Simulation summary

| Formula | Space group | Theory | Average volume per atom [Å^3/atom] | experimental value |
|---|---|---|---|---|
| orthorhombic BaCu2TiSe4 | Ama2 | HSEsol | 24.7 | - |
| trigonal germania | P-3m1 | r²SCAN | 11.4 | GeO2 (P42/mnm): volume 9.23 Å³/atom (diffraction) |
| Rb2CuAuBr6 | C2/m | HSEsol | 31.6 | - |
| tetragonal Sm2MgN4S | P4/nmm | r2SCAN+rVV10 | 17.1 | - |
| Ni7Pt2Al7 | R-3m | GGA-PBE | 12.7 | - |
| monoclinic HgAuTeCl | P21/m | r2SCAN+rVV10 | 28.6 | - |
| triclinic Tl3InTe3 | P-1 | r2SCAN+rVV10 | 34.4 | - |
| monoclinic CeWO3N | Cc | r2SCAN+rVV10 | 13.8 | - |